Relaxed structures from a DFT study of interstitial P in HfO2 (Pca21)

They can include metastable forms and reference structures, such as a clean host or a free molecule. Learned potentials proposed many of the starting structures, and made any amorphous part.

A periodic cell (Hf32O64P, charge +3), relaxed in DD-RSH-CAM with forces of up to 0.60 eV/Å left:
97
Lattice="10.4923 0 0 5.2462 -10.0601 0 5.2462 0 -10.1175" pbc="T T T"
Hf 8.093 -1.201 -10.108
O 19.707 -9.903 -8.869
O 11.793 -5.28 -8.88
O 17.129 -5.18 -8.87
O 9.217 -4.827 -8.861
O 14.494 -4.685 -8.905
O 6.488 -0.214 -8.873
O 11.897 -0.145 -8.855
O 14.639 -9.912 -8.823
O 8.495 -7.198 -8.306
O 13.742 -6.846 -8.277
O 5.929 -2.873 -8.314
O 11.171 -2.927 -8.34
O 13.681 -2.195 -8.315
O 8.571 -2.139 -8.316
O 10.997 -8.083 -8.216
O 16.187 -7.887 -8.216
P 11.987 -9.19 -7.744
Hf 10.229 -6.153 -7.573
Hf 15.622 -5.92 -7.643
Hf 12.886 -3.94 -7.598
Hf 7.704 -3.802 -7.573
Hf 4.843 -1.334 -7.608
Hf 18.163 -8.901 -7.538
Hf 10.377 -1.303 -7.53
Hf 14.252 -8.476 -7.363
O 11.416 -10.034 -6.554
O 8.955 -9.92 -6.312
O 6.469 -5.152 -6.308
O 11.687 -5.248 -6.335
O 9.068 -4.874 -6.343
O 14.344 -4.851 -6.33
O 11.661 -0.187 -6.284
O 14.394 -10.033 -6.151
O 15.044 -7.291 -5.864
O 9.766 -7.2 -5.795
O 12.381 -2.872 -5.825
O 7.123 -2.777 -5.815
O 9.774 -2.301 -5.801
O 4.5 -2.184 -5.782
O 7.15 -7.888 -5.737
O 12.453 -7.908 -5.748
Hf 10.614 -8.813 -4.974
Hf 8.031 -6.211 -5.032
Hf 13.268 -6.228 -5.05
Hf 10.686 -3.914 -5.034
Hf 5.413 -3.835 -5.021
Hf 13.255 -1.209 -5.031
Hf 16.013 -8.927 -4.871
Hf 8.129 -1.29 -4.921
O 6.687 -0.173 -3.906
O 9.301 -9.887 -3.767
O 6.645 -5.22 -3.795
O 11.92 -5.244 -3.792
O 9.282 -4.872 -3.8
O 14.532 -4.856 -3.799
O 14.59 -9.929 -3.701
O 11.962 -0.179 -3.731
O 8.606 -7.219 -3.253
O 13.876 -7.24 -3.294
O 11.237 -2.871 -3.268
O 6.005 -2.837 -3.282
O 3.366 -2.203 -3.266
O 5.997 -7.886 -3.166
O 11.216 -7.891 -3.217
O 8.641 -2.224 -3.207
Hf 12.963 -8.896 -2.568
Hf 5.07 -6.187 -2.525
Hf 10.326 -6.199 -2.502
Hf 7.696 -3.89 -2.509
Hf 12.967 -3.868 -2.535
Hf 5.079 -1.197 -2.549
Hf 10.381 -1.226 -2.462
Hf 7.746 -8.863 -2.443
O 14.31 -9.875 -1.267
O 6.465 -5.221 -1.282
O 11.722 -5.209 -1.268
O 3.845 -4.85 -1.274
O 9.103 -4.844 -1.286
O 6.48 -0.204 -1.322
O 9.115 -9.878 -1.227
O 1.225 -0.182 -1.235
O 1.91 -2.82 -0.751
O 12.397 -7.896 -0.72
O 4.507 -7.186 -0.721
O 9.747 -7.219 -0.714
O 7.133 -2.877 -0.736
O 4.519 -2.176 -0.742
O 9.766 -2.14 -0.684
O 7.117 -7.896 -0.645
Hf 5.282 -8.921 -0.118
Hf 10.693 -8.91 -0.066
Hf 8.011 -6.181 -0.034
Hf 13.267 -6.197 -0.007
Hf 5.395 -3.883 -0.022
Hf 10.668 -3.821 -0.046
Hf 7.976 -1.17 -0.012

A periodic cell (Hf32O64P, charge +2, net moment 1 μB), relaxed in DD-RSH-CAM with forces of up to 0.14 eV/Å left:
97
Lattice="10.4923 0 0 5.2462 -10.0601 0 5.2462 0 -10.1175" pbc="T T T"
Hf 8.099 -1.189 -10.108
O 19.71 -9.901 -8.869
O 11.798 -5.278 -8.877
O 17.14 -5.152 -8.875
O 9.223 -4.832 -8.857
O 14.489 -4.649 -8.912
O 6.511 -0.202 -8.866
O 11.889 -0.136 -8.854
O 14.643 -9.902 -8.841
O 16.232 -7.811 -8.307
O 8.509 -7.213 -8.31
O 13.789 -6.845 -8.311
O 5.931 -2.855 -8.313
O 11.169 -2.913 -8.326
O 13.677 -2.175 -8.295
O 8.572 -2.137 -8.322
O 11.035 -8.085 -8.196
P 12.038 -9.191 -7.717
Hf 15.611 -5.909 -7.663
Hf 10.231 -6.164 -7.57
Hf 12.882 -3.926 -7.592
Hf 7.71 -3.796 -7.573
Hf 4.85 -1.311 -7.606
Hf 18.124 -8.9 -7.526
Hf 10.373 -1.266 -7.519
Hf 14.332 -8.472 -7.343
O 11.449 -10.053 -6.541
O 8.984 -9.897 -6.31
O 11.687 -5.261 -6.337
O 6.471 -5.158 -6.312
O 9.063 -4.886 -6.347
O 14.342 -4.829 -6.335
O 11.748 -0.325 -6.253
O 9.126 -0.017 -6.126
O 9.763 -7.195 -5.787
O 15.034 -7.238 -5.832
O 12.411 -2.924 -5.776
O 7.118 -2.793 -5.812
O 9.766 -2.325 -5.8
O 4.513 -2.177 -5.78
O 7.15 -7.907 -5.749
O 12.445 -7.912 -5.731
Hf 13.268 -6.226 -5.055
Hf 15.991 -8.977 -4.957
Hf 10.604 -8.824 -4.99
Hf 8.017 -6.217 -5.04
Hf 10.687 -3.917 -5.032
Hf 5.407 -3.847 -5.026
Hf 13.267 -1.212 -5.029
Hf 8.111 -1.3 -4.915
O 6.664 -0.186 -3.899
O 9.286 -9.891 -3.772
O 11.91 -5.251 -3.787
O 6.64 -5.221 -3.797
O 9.268 -4.874 -3.806
O 14.528 -4.859 -3.799
O 14.561 -9.921 -3.695
O 11.945 -0.199 -3.729
O 8.592 -7.221 -3.264
O 13.846 -7.221 -3.27
O 6.001 -2.836 -3.284
O 5.98 -7.891 -3.192
O 11.196 -7.906 -3.216
O 11.22 -2.88 -3.248
O 3.365 -2.21 -3.247
O 8.635 -2.225 -3.192
Hf 12.96 -8.899 -2.576
Hf 7.712 -8.863 -2.466
Hf 5.07 -6.209 -2.532
Hf 10.318 -6.201 -2.515
Hf 7.688 -3.894 -2.508
Hf 12.96 -3.874 -2.532
Hf 5.073 -1.192 -2.547
Hf 10.373 -1.208 -2.47
O 14.306 -9.866 -1.259
O 6.455 -5.215 -1.285
O 11.712 -5.21 -1.267
O 3.836 -4.85 -1.267
O 9.1 -4.84 -1.291
O 6.478 -0.204 -1.318
O 9.105 -9.875 -1.241
O 1.215 -0.177 -1.227
O 7.108 -7.887 -0.658
O 12.4 -7.891 -0.735
O 4.512 -7.184 -0.71
O 9.736 -7.219 -0.748
O 7.136 -2.877 -0.726
O 1.914 -2.815 -0.748
O 4.527 -2.172 -0.736
O 9.766 -2.127 -0.676
Hf 5.286 -8.919 -0.1
Hf 10.689 -8.894 -0.078
Hf 8.016 -6.18 -0.034
Hf 13.262 -6.198 -0.005
Hf 5.393 -3.882 -0.012
Hf 10.67 -3.808 -0.05
Hf 7.976 -1.163 -0.006

A periodic cell (Hf32O64P, charge -2, net moment 1 μB), relaxed in DD-RSH-CAM with forces of up to 0.19 eV/Å left:
97
Lattice="10.4923 0 0 5.2462 -10.0601 0 5.2462 0 -10.1175" pbc="T T T"
Hf 15.884 -8.901 -10.087
Hf 10.672 -3.899 -10.092
Hf 15.936 -3.874 -10.101
Hf 8.016 -1.174 -10.065
Hf 13.226 -1.209 -10.086
Hf 18.804 -6.393 -9.931
O 10.265 -6.939 -9.42
O 6.341 -0.595 -9.146
O 19.548 -9.806 -8.907
O 17.198 -5.272 -8.902
O 14.562 -4.798 -8.866
O 14.459 -9.852 -8.764
O 11.988 -5.131 -8.843
O 9.234 -4.714 -8.782
O 11.796 -0.253 -8.837
O 13.906 -7.079 -8.394
O 16.387 -7.961 -8.254
O 11.238 -2.872 -8.292
O 8.573 -2.15 -8.269
O 13.856 -2.144 -8.295
O 5.935 -2.965 -8.188
P 11.163 -8.352 -7.851
O 8.374 -7.072 -7.922
Hf 15.668 -6.138 -7.665
Hf 7.685 -3.855 -7.569
Hf 13.014 -3.838 -7.582
Hf 10.339 -1.234 -7.564
Hf 5.111 -1.089 -7.611
Hf 18.156 -8.934 -7.546
Hf 10.252 -6.087 -7.482
Hf 13.541 -8.607 -7.229
O 9.112 -9.901 -6.292
O 6.478 -5.254 -6.309
O 11.742 -5.194 -6.317
O 14.407 -4.871 -6.34
O 9.079 -4.822 -6.252
O 6.609 -0.3 -6.288
O 11.776 -0.24 -6.322
O 14.51 -10.002 -6.172
O 14.935 -7.393 -6.034
O 12.465 -2.888 -5.755
O 4.583 -2.184 -5.762
O 9.827 -2.238 -5.763
O 7.179 -7.944 -5.702
O 7.218 -2.914 -5.712
O 12.525 -7.916 -5.542
O 9.862 -7.105 -5.516
Hf 10.758 -8.9 -5.056
Hf 13.295 -6.118 -5.057
Hf 5.466 -3.839 -5.054
Hf 15.997 -8.954 -5.001
Hf 8.065 -6.247 -5.015
Hf 10.688 -3.87 -5.005
Hf 8.05 -1.208 -4.987
Hf 13.354 -1.215 -5.033
O 9.346 -9.879 -3.768
O 6.676 -5.215 -3.793
O 11.949 -5.212 -3.79
O 9.304 -4.845 -3.751
O 14.556 -4.827 -3.79
O 11.966 -0.195 -3.83
O 14.596 -9.889 -3.709
O 6.721 -0.172 -3.749
O 13.885 -7.187 -3.47
O 6.025 -7.863 -3.33
O 5.98 -2.848 -3.25
O 8.565 -7.19 -3.18
O 11.256 -2.873 -3.243
O 3.361 -2.182 -3.212
O 8.603 -2.235 -3.247
O 11.27 -7.901 -3.118
Hf 5.061 -6.244 -2.576
Hf 7.729 -8.911 -2.527
Hf 10.328 -6.23 -2.501
Hf 7.707 -3.891 -2.514
Hf 12.964 -3.878 -2.456
Hf 5.122 -1.168 -2.493
Hf 10.32 -1.238 -2.49
Hf 13.085 -8.757 -2.41
O 1.222 -0.17 -1.388
O 14.688 -7.657 -1.322
O 6.418 -5.252 -1.276
O 11.63 -5.143 -1.323
O 9.024 -4.895 -1.251
O 9.029 -0.019 -1.257
O 9.08 -9.894 -1.22
O 3.856 -4.987 -1.214
O 6.45 -0.165 -1.228
O 7.098 -7.897 -0.774
O 9.763 -7.224 -0.712
O 1.948 -2.868 -0.697
O 7.136 -2.895 -0.731
O 9.762 -2.269 -0.74
O 4.552 -2.22 -0.708
O 12.389 -7.902 -0.541
Hf 5.348 -8.943 -0.096
Hf 7.987 -6.218 -0.028

A periodic cell (Hf32O64P, charge -3), relaxed in DD-RSH-CAM:
97
Lattice="10.4923 0 0 5.2462 -10.0601 0 5.2462 0 -10.1175" pbc="T T T"
Hf 15.886 -8.896 -10.086
Hf 10.663 -3.909 -10.097
Hf 15.947 -3.863 -10.09
Hf 8.011 -1.163 -10.065
Hf 13.234 -1.206 -10.078
Hf 18.771 -6.347 -9.969
O 10.206 -6.77 -9.555
O 6.35 -0.582 -9.149
O 19.545 -9.784 -8.908
O 17.189 -5.259 -8.896
O 14.564 -4.791 -8.871
O 14.462 -9.843 -8.77
O 11.997 -5.116 -8.848
O 9.204 -4.661 -8.798
O 11.796 -0.245 -8.826
O 13.901 -7.072 -8.392
O 16.388 -7.954 -8.257
O 11.238 -2.866 -8.292
O 8.561 -2.13 -8.26
O 13.862 -2.135 -8.288
O 5.952 -2.953 -8.184
O 8.378 -7.077 -7.964
P 11.159 -8.426 -7.753
Hf 15.666 -6.137 -7.666
Hf 18.162 -8.93 -7.551
Hf 10.27 -6.134 -7.558
Hf 7.694 -3.852 -7.558
Hf 13.019 -3.826 -7.58
Hf 10.33 -1.232 -7.563
Hf 5.134 -1.05 -7.589
Hf 13.515 -8.607 -7.244
O 14.408 -4.881 -6.351
O 9.077 -9.931 -6.286
O 6.483 -5.272 -6.317
O 11.747 -5.222 -6.335
O 9.105 -4.857 -6.278
O 11.757 -0.241 -6.318
O 14.487 -10.008 -6.175
O 6.57 -0.495 -6.151
O 14.945 -7.388 -6.03
O 12.453 -2.901 -5.757
O 9.824 -2.253 -5.773
O 4.553 -2.225 -5.76
O 7.18 -7.947 -5.71
O 7.257 -2.987 -5.665
O 12.576 -7.961 -5.487
O 9.859 -7.135 -5.517
Hf 10.785 -8.928 -5.096
Hf 13.295 -6.13 -5.066
Hf 5.472 -3.852 -5.061
Hf 15.991 -8.957 -5.005
Hf 8.084 -6.256 -5.029
Hf 10.683 -3.896 -5.031
Hf 8.054 -1.234 -4.957
Hf 13.35 -1.227 -5.028
O 9.357 -9.888 -3.776
O 6.673 -5.23 -3.796
O 11.942 -5.214 -3.799
O 9.302 -4.85 -3.763
O 14.553 -4.829 -3.808
O 11.974 -0.195 -3.824
O 14.615 -9.896 -3.708
O 6.748 -0.168 -3.694
O 13.88 -7.169 -3.461
O 6.026 -7.86 -3.341
O 11.247 -2.868 -3.256
O 5.979 -2.845 -3.254
O 8.566 -7.186 -3.172
O 3.362 -2.179 -3.203
O 8.613 -2.24 -3.212
O 11.272 -7.892 -3.108
Hf 5.058 -6.245 -2.576
Hf 7.724 -8.908 -2.53
Hf 10.333 -6.234 -2.506
Hf 7.701 -3.896 -2.519
Hf 12.955 -3.87 -2.478
Hf 5.132 -1.159 -2.49
Hf 10.329 -1.225 -2.464
Hf 13.082 -8.759 -2.41
O 14.683 -7.682 -1.355
O 1.21 -0.128 -1.375
O 6.429 -5.237 -1.291
O 11.645 -5.147 -1.317
O 3.849 -4.955 -1.253
O 9.035 -4.881 -1.257
O 9.014 -0.026 -1.257
O 9.075 -9.885 -1.224
O 6.437 -0.167 -1.204
O 7.103 -7.868 -0.771
O 9.767 -7.212 -0.705
O 1.942 -2.85 -0.718
O 7.138 -2.89 -0.731
O 9.773 -2.261 -0.717
O 4.555 -2.214 -0.699
O 12.383 -7.899 -0.548
Hf 5.353 -8.852 -0.046
Hf 7.995 -6.197 -0.03

A periodic cell (Hf32O64P, charge +4, atomic moments summing to 0.8 μB), relaxed in r2SCAN:
97
Lattice="10.4923 0 0 5.2462 -10.0601 0 5.2462 0 -10.1175" pbc="T T T"
Hf 16.106 -8.74 -10.103
Hf 13.299 -6.259 -10.116
Hf 10.776 -3.965 -10.109
Hf 13.31 -1.175 -10.052
Hf 10.613 -8.706 -10.015
Hf 6.586 -1.53 -9.977
P 9.055 -1.115 -9.993
O 9.669 -0.081 -8.99
O 11.932 -5.214 -8.864
O 17.157 -5.195 -8.87
O 9.295 -4.804 -8.862
O 19.904 -9.916 -8.808
O 14.536 -4.912 -8.845
O 12.102 -0.137 -8.78
O 8.589 -2.119 -8.682
O 6.737 -0.022 -8.717
O 13.896 -7.297 -8.361
O 8.64 -7.206 -8.386
O 5.957 -2.741 -8.438
O 16.507 -7.864 -8.296
O 11.221 -7.767 -8.281
O 11.219 -2.848 -8.349
O 13.861 -2.195 -8.262
Hf 10.306 -6.136 -7.551
Hf 7.708 -3.852 -7.62
Hf 12.952 -3.847 -7.571
Hf 18.268 -8.82 -7.541
Hf 15.575 -6.222 -7.548
Hf 12.89 -8.758 -7.434
Hf 5 -1.155 -7.365
Hf 10.538 -1.217 -7.398
O 14.323 -9.909 -6.446
O 6.473 -5.158 -6.371
O 11.699 -5.171 -6.321
O 9.046 -4.804 -6.34
O 14.333 -4.819 -6.326
O 9.041 -9.87 -6.233
O 6.404 -0.112 -6.233
O 11.729 -0.126 -6.229
O 7.084 -2.75 -5.948
O 7.131 -7.818 -5.803
O 9.757 -7.181 -5.792
O 14.992 -7.202 -5.802
O 12.327 -2.759 -5.845
O 9.708 -2.208 -5.824
O 12.361 -7.833 -5.708
O 4.481 -2.173 -5.676
Hf 8.03 -6.18 -5.056
Hf 5.424 -3.863 -5.06
Hf 8.003 -1.137 -5.104
Hf 10.61 -8.833 -4.977
Hf 15.926 -8.813 -5.028
Hf 13.285 -6.159 -5.032
Hf 10.65 -3.853 -5.036
Hf 13.247 -1.181 -4.941
O 14.492 -9.833 -3.865
O 6.644 -5.198 -3.827
O 11.877 -5.209 -3.819
O 9.263 -4.837 -3.808
O 14.521 -4.825 -3.823
O 6.655 -0.2 -3.772
O 9.268 -9.845 -3.695
O 11.876 -0.176 -3.724
O 8.565 -7.233 -3.269
O 13.844 -7.183 -3.253
O 5.981 -2.859 -3.265
O 11.224 -2.816 -3.281
O 8.58 -2.175 -3.303
O 5.984 -7.872 -3.249
O 11.213 -7.906 -3.212
O 3.363 -2.178 -3.186
Hf 5.089 -6.169 -2.566
Hf 10.303 -6.237 -2.59
Hf 12.963 -3.878 -2.575
Hf 5.157 -1.147 -2.592
Hf 10.25 -1.129 -2.63
Hf 7.665 -8.877 -2.458
Hf 12.974 -8.885 -2.529
Hf 7.71 -3.854 -2.549
O 14.257 -9.943 -1.275
O 11.735 -5.377 -1.313
O 6.532 -5.259 -1.289
O 9.106 -4.882 -1.29
O 3.932 -4.781 -1.298
O 1.006 -0.093 -1.251
O 6.432 -0.158 -1.236
O 9.063 -10.056 -1.139
O 9.786 -7.244 -0.769
O 4.565 -7.129 -0.763
O 7.165 -7.916 -0.69
O 12.523 -7.874 -0.709
O 12.458 -3.136 -0.744
O 7.244 -2.868 -0.729
O 9.988 -2.197 -0.668
O 4.723 -2.117 -0.634
Hf 10.609 -4.146 -0.073
Hf 13.346 -6.135 -0.035
